DFT results

## cubic perovskite CsSnF3
DFT-PBEsol results
formation energy: -2.5 eV per atom

## WO2 (Fm-3m, cubic)
PBE+D3(BJ) results
density of states within about 0.2 eV of the Fermi level: 1.516 states/eV per atom
mean Fermi velocity: 2.025 10⁵ m/s
shear modulus (Hill average): 47.08 GPa
Young's modulus (Hill average): 134.4 GPa
energy relative to the P63/mmc structure: 496.3 meV/atom

## SnPb2Si3Ge6 (P31m, trigonal), -2.4% isotropic strain within the (0001) plane
DFT-PBEsol results
lowest optical phonon at the zone centre (negative if imaginary): 33.87 cm⁻¹

## CsKClI (R3m, rhombohedral), +2.25% [1-100]/[0001] shear strain
DFT-PBE results
mean distance to the nearest neighbour: 3.404 Å
shortest distance from K to its first shell of neighbours: 3.294 Å
longest distance from K to its first shell of neighbours: 3.576 Å

## TiNbO4 (I-4m2), +2.25% shear strain between [100] and [001]
DFT-PBE results
density of states within about 0.2 eV of the Fermi level: 0.564 states/eV per atom
spin polarisation near the Fermi level: 60.20 %
largest spin moment on one atom: 0.417 μB
energy relative to the unstrained cell: 0.441 meV/atom
shear stress: 0.584 GPa

## PbSi2C3 (Imm2, orthorhombic), under uniaxial strain of +0.8% in the [010] direction
mBJ results
theoretical band gap: 1.2 eV

## ZnHgAsBr (P3m1, trigonal)
DFT (LDA) results
formation energy: -0.3 eV per atom

## Na3AgS2 (Ibam, orthorhombic), ε_biax = +1% in the (001) plane, all other strains zero
DFT-PBEsol results
theoretical band gap: 2.2 eV

## Sr2TiSnO6 (P4/mmm)
DFT-PBE results
bulk modulus: 156 GPa

## AlBNP (P-6m2, hexagonal)
PET-OMat-S+D3(BJ) (machine-learned potential) results
remark: without LO-TO splitting
highest zone-center phonon frequency: 1032 cm⁻¹

## NbW3Se8 (Pmm2, orthorhombic), under uniaxial strain of -1% in the [100] direction
r2SCAN+D3(BJ) results
volume: 21 Å³ per atom

## Ag6SnSb (Pmm2, orthorhombic)
PET-MAD-S 1.6 (machine-learned potential) results
volume: 19 Å³ per atom

## vacancy-ordered double perovskite Cs2SnCl6
DFT-PBEsol results
theoretical band gap: 2.6 eV
experimental value: optical gap 4.89 eV (powder, diffuse reflectance)

## WSeO6 (P2_1, monoclinic)
PET-OMat-S (machine-learned potential) results
shear modulus (Hill average): 42.46 GPa
Young's modulus (Hill average): 105.8 GPa
Poisson's ratio (Hill average): 0.246
longitudinal speed of sound in a polycrystal: 4.793 km/s
transverse speed of sound in a polycrystal: 2.784 km/s
elastic Debye temperature: 385.3 K

## VRuNb2O8 (Immm, orthorhombic), -1% isotropic strain within the (001) plane
MACE-MPA-0 (machine-learned potential) results
energy relative to the unstrained cell: 3.526 meV/atom
mean in-plane stress, positive in tension: -4.988 GPa

## Ga2AlN2Sb (P3m1, trigonal)
MACE-MPA-0 (machine-learned potential) results
shear modulus (Hill average): 25.92 GPa
Young's modulus (Hill average): 68.21 GPa
elastic constant C11: 158.7 GPa
elastic constant C12: 76.02 GPa
elastic constant C13: 9.39 GPa
elastic constant C33: 93.74 GPa